Calculated properties

DFT (LDA) predicts that tolovkite (IrSbS) has a V/N of 18 A^3/atom. Experimentally, IrSbS (Pca21) has a volume of 18.23 Å³/atom (diffraction).
mBEEF gives CsPbO6I in P312 (on the lattice of CsGeO6I) a calculated minimum direct band gap of 3.116 eV.
PET-OMat-S (machine-learned potential) gives Ba2LaRuO6 in R-3 (-2% uniaxial strain along [11-20]) (remark: not the ground state; without LO-TO splitting) a maximum zone-center phonon frequency (no LO-TO splitting) of 706 cm-1.
DFT (r2SCAN) gives triclinic In₂P₂S₂Te₅Se in P1 (+0.5% uniaxial strain along [010]) an average strain perpendicular to the loading direction of -0.167 %.
rev-vdW-DF2 predicts that trigonal Sc₃C₂ in P3̄m1 has a V/N of 16 A^3/atom.
optPBE-vdW gives rhombohedral Sn₂In₂AuSb in R3̄m a DOS near EF (about ±0.2 eV) of 0.441 states/eV per atom.
TASK gives LiLaS2 in P-3m1 (remark: doubtful) a reciprocal of the direction-averaged inverse hole effective mass of 0.868 m_e.
DD-RSH-CAM predicts that rhombohedral BaNiF₆ (barium hexafluoronickelate(IV)) in R3̄ has a calculated minimum direct band gap of 7.877 eV.